With PBEsol, we obtain for Hf5Nb3C8 (P4/mmm, tetragonal) (-1.5% (100) biaxial strain) an average volume per atom of 11.5 Å^3/atom.

Calculations on ordered TlCl0.5I0.5 (Amm2, orthorhombic) with LDA yield an effective mass of electrons of 0.49 m₀.

Calculations on MoW3Si8 (C2/m) with MACE-MPA-0 (machine-learned potential) yield a K_0 of 295 GPa.

With PBEsol, we obtain for Cd2HgF6 (P-3m1, trigonal) (-1.5% (0001) biaxial strain) a directional harmonic mean hole mass ⟨1/m_h*⟩⁻¹ of 2.686 m₀, an E_strain of 2.182 meV per atom and an average of the two in-plane principal stresses (tension taken as positive) of -1.323 GPa.

Calculations on CsPbI3 (I4/mcm) (+3.6% uniaxial strain along [100]) with PBEsol yield an average volume per atom of 47.5 Å^3/atom. In the lab, unstrained CsPbI3 (Pnma) shows a volume of 44.51 Å³/atom (295 K, diffraction).

Calculations on MgZn2O3 (Cm, monoclinic) with PBEsol (remark: doubtful) yield a directional harmonic mean hole mass ⟨1/m_h*⟩⁻¹ of 0.749 m₀.

Calculations on ordered Mg0.75Cd0.25 (Pm-3m, cubic) with RPBE yield a wavenumber of the lowest-lying optical phonon at the Brillouin zone centre (negative if imaginary) of 137.2 1/cm.

With PBEsol, we obtain for TaNb3Co12 (Pmm2) (-3.6% uniaxial strain along [010]) a distance from tantalum to the furthest atom in its first coordination sphere of 2.581 Å and an average strain perpendicular to the loading direction of 1.025 %.

Calculations on InAl2N3 (Cmc2_1, orthorhombic) (-0.75% axial strain in the [001] direction) with PBEsol yield an E_strain of 0.502 meV per atom and a uniaxial normal stress (compression negative) of -1.682 GPa.

With PET-OMAD-S (machine-learned potential), we obtain for ZrSi5C6 (P3m1, trigonal) a wavenumber of the lowest-lying optical phonon at the Brillouin zone centre (negative if imaginary) of -80.72 1/cm.

Calculations on ordered CdSe0.5Te0.5 (R-3m, rhombohedral) with PET-OMAD-S (machine-learned potential) (remark: without LO-TO splitting) yield a highest Γ-point phonon frequency of 135 1/cm.

Calculations on zincblende BP (F-43m, cubic) with PBEsol yield a calculated lowest direct bandgap of 3.374 eV. In the lab, BP (F-43m) shows a smallest direct gap of 4.25 eV (film, photo- and electroreflectance).

Calculations on Sn2NF4I (Pmmm) with PBE+D3(BJ) yield an average volume per atom of 23.8 Å^3/atom.

With SevenNet-0 (machine-learned potential), we obtain for MgSiN2 (R3m, rhombohedral) an average volume per atom of 11.1 Å^3/atom.

Calculations on wurtzite InAs (P6_3mc, hexagonal) with SevenNet-0+D3(BJ) (machine-learned potential) yield an average volume per atom of 28.4 Å^3/atom. Measurements on InAs (F-43m) find a volume of 27.79 Å³/atom (diffraction).

Calculations on VN (Fm-3m, cubic) with PBE yield an average volume per atom of 8.7 Å^3/atom. Experiment gives VN (Fm-3m) a volume of 8.82 Å³/atom (293 K, diffraction).

Calculations on Mn2NiGaN (P4/mmm, tetragonal) with BLYP (remark: doubtful) yield an average volume per atom of 11.7 Å^3/atom.

With SCAN, we obtain for K5NaSe3 (P-62m, hexagonal) (remark: doubtful: it includes the strain energy of another functional's geometry) an enthalpy of formation of -1.10 eV per atom.

Calculations on YAlO3 (R-3c, rhombohedral) (under 4 GPa pressure) with r2SCAN yield an average volume per atom of 9.9 Å^3/atom. In experiments on YAlO3 (P63/mmc) at ambient pressure, the volume is 12.34 Å³/atom (diffraction).

Calculations on R-Nb2O5 (+2% (001) biaxial strain) with PBE (remark: doubtful: the pseudopotential, basis or grid may have caused an error) yield an average volume per atom of 14.7 Å^3/atom. Measurements on unstrained Nb2O5 (C2/m) find a volume of 14.64 Å³/atom (diffraction).

Calculations on NbVSiGe (Pmmm, orthorhombic) with PET-MAD-S 1.6 (machine-learned potential) yield a K_0 of 151 GPa.

With PBEsol+D3(BJ), we obtain for ordered InSe0.75S0.25 (Pm, monoclinic) (remark: doubtful: the gap is so narrow that the bands may be inverted) a directional harmonic mean hole mass ⟨1/m_h*⟩⁻¹ of 0.100 m₀.

With PBEsol, we obtain for InGaO3 (Cm) (+0.8% uniaxial strain along [001]) an effective mass of electrons of 0.18 m₀.

With SevenNet-0 (machine-learned potential), we obtain for Ba3BPO3 (P6_3/mmc, hexagonal) a c44 of 19.19 GPa, a ν_VRH of 0.281, a longitudinal sound speed in the polycrystalline material of 4.125 km s⁻¹, a transverse wave speed c_T in a polycrystalline solid of 2.276 km s⁻¹ and a Debye temperature (elastic) of 265.3 K.

Calculations on AgPb (Pm-3m, cubic) with EAM (force field) yield an average volume per atom of 23.1 Å^3/atom.

With WC, we obtain for ZrNbN2 (P-3m1) (remark: doubtful: it includes the strain energy of another functional's geometry) a configurational energy (P3m1 ordering taken as zero) of 8.503 meV per atom.

Calculations on NiBi2SnO6 (R3) with r2SCAN (remark: doubtful) yield a directional harmonic mean hole mass ⟨1/m_h*⟩⁻¹ of 4.000 m₀.

Calculations on VHfCN (P4/mmm, tetragonal) (+2% (001) biaxial strain) with PBE (remark: doubtful) yield a near-E_F spin polarization of 29.66 %, a max. atomic spin moment m_s of 0.473 μ_B and an E_strain of 14.33 meV per atom.

With LDA, we obtain for MgS (P6_3mc, hexagonal) (-1.5% (11-20) biaxial strain) a calculated energy gap of 3.07 eV.

With PBE, we obtain for TaNbTiN3 (P-6m2) (-1% uniaxial strain along [11-20]) a calculated energy gap of 0.00 eV.

Calculations on Pd6GeSi2 (P-6) with MACE-MPA-0 (machine-learned potential) yield a c44 of 77.09 GPa, a ν_VRH of 0.362, a longitudinal sound speed in the polycrystalline material of 4.863 km s⁻¹, a transverse wave speed c_T in a polycrystalline solid of 2.263 km s⁻¹ and a Debye temperature (elastic) of 309.1 K.

Calculations on FeCoNi2 (R3m) (at 6 GPa) with rSCAN yield a net spin moment of 1.54 μ_B/atom.